With Boltzmann equation in r2SCAN+rVV10, we obtain for ordered Mg0.5Zn0.5Se [R3m, No. 160] (temperature: 300) an average κ_lat (r2SCAN+vdW, 300 K) of 13.7 W/(m K), a r2SCAN BTE phonon thermal conductivity κph in the direction of poorest heat conduction at 300 K of 12.49 W/(m K), a max/min LTC anisotropy at 300 K (DFT-r2SCAN + BTE) of 1.14, a mean relative phonon linewidth at 300 K (BTE, r2SCAN) of 0.77 % and an off-diagonal share of the lattice thermal conductivity at 300 K from r2SCAN Boltzmann transport of 0.53 %.
Calculations on Sn3Ge4Si [P-43m] with evGW0 from r2SCAN yield an evGW0 direct band gap of 0.50 eV.
With DFT-r2SCAN, we obtain for Pd5AgHg2 [I4/mmm] a ΔEf of -0.16 eV per atom.
With r2SCAN+U, we obtain for CdV4O9 [P4/n, No. 85] (temperature: 300) a four-phonon scattering fraction for heat-carrying modes at 300 K from the Boltzmann transport equation with r2SCAN+U of 7.9 % and a MFP above which phonons contribute half of κL at 300 K from the Boltzmann transport equation with r²SCAN+U of 28.9 nm.
With the Bethe-Salpeter equation (on r2SCAN's bands), we obtain for SnO2 [P42/mmc] a BSE-calculated electron–hole binding energy of the lowest-lying spin-singlet exciton of 0.718 eV, a ΔEST of 230.5 meV, an energy of the first non-dark singlet exciton relative to the lowest singlet of 558 meV and an energy separation from S1 to the first bright excitonic state of 558 meV. Experiment gives SnO2 (P42/mnm) an exciton binding of 0.03 eV (from the exciton spectra).
With DFT-r2SCAN, we obtain for the La4InO3 (10-10) surface [P63/mmc, No. 194] an E_surf of 0.84 J/m².
Calculations on DyZrB4 [P6/mmm, No. 191] with DFT-r2SCAN yield a bulk elastic modulus of 205 GPa.
With r2SCAN+rVV10, we obtain for the (001) surface of HfSn2SeS3 [Pnma] an E_surf of 0.32 J/m².
With DFT-HSE06, we obtain for TiWMo2O8 [Cmc21, No. 36] an average volume per atom of 11.3 Å3/atom.
With r2SCAN+rVV10, we obtain for NaBiSe2 [C2/c] a D_calc of 6.13 g/cm³, an E_hull (compound itself excluded from the hull) of 32 meV atom⁻¹ and an energy of cohesion of 3.10 eV per atom. In experiments on NaBiSe2 (NaCl type, disordered cations, Fm-3m), the density is 6.4 g/cm³ (powder, pycnometer).
Calculations on the Tb3Au5Zn6 (130) surface [Immm, No. 71] with DFT-r2SCAN yield an E_surf of 1.22 J/m².
With DFT-r2SCAN, we obtain for the (012) surface of Ag2InGaTe2Se2 [Pc] an E_surf of 0.30 J/m².
Calculations on Cu8GeTeS5 [Pmn21, No. 31] with DFT-r2SCAN yield a total magnetic moment per atom of 0.00 μB per atom.
With Meep, on r2SCAN+rVV10, we obtain for La3RuON4 [P4/mbm, No. 127] a wire-grid polarisation extinction ratio for 248 nm light of 26.5 dB and a wire-grid transmittance T at λ = 248 nm of 48 %.
With r2SCAN+rVV10, we obtain for Na2AgSb [Cmcm] a modulus of rigidity (G) of 17 GPa and an E of 43 GPa.
Calculations on K2AuAl3Te6 [C2/c, No. 15] with DFT-r2SCAN yield an average volume per atom of 34.0 Å3/atom.
Calculations on ScCuSn [F-43m] with DFT-HSE06 yield a calculated bandgap of 0.00 eV.
Calculations on Y4Zn3Ga [R-3m, No. 166] with DFT-r2SCAN yield a ΔEf of -0.47 eV per atom.
Calculations on Nb12Sn3Bi [Fm-3, No. 202] with DFT-r2SCAN yield a D_calc of 9.27 g/cm³, an E_hull (compound itself excluded from the hull) of 0 meV atom⁻¹, an energy of cohesion of 5.76 eV per atom and a N(EF) of 1.41 per eV per atom.
With DFT-HSE06, we obtain for spinel HgAl2S4 a calculated bandgap of 2.38 eV.
With DFT-r2SCAN, we obtain for ScTi4N5 [Immm] a D_calc of 5.19 g/cm³, an E_hull (compound itself excluded from the hull) of 13 meV atom⁻¹, an energy of cohesion of 6.64 eV per atom and a N(EF) of 0.37 per eV per atom.
Calculations on silver iron disulfide (AgFeS2) [I-42d, No. 122] with HSE06 with independent particles yield an electronic dielectric constant ε∞ (HSE06, IPA) of 7.51 and an optical absorption coefficient at 248 nm (HSE06 bands) of 39.61 per μm.
With r2SCAN+U, we obtain for cupric molybdate (CuMoO4) [P21/c, No. 14] (temperature: 300) a four-phonon scattering fraction for heat-carrying modes at 300 K from the Boltzmann transport equation with r2SCAN+U of 32.3 % and a MFP above which phonons contribute half of κL at 300 K from the Boltzmann transport equation with r²SCAN+U of 4.7 nm.
Calculations on KNiO2 [C2/m, No. 12] with r2SCAN+U yield a D_calc of 3.14 g/cm³.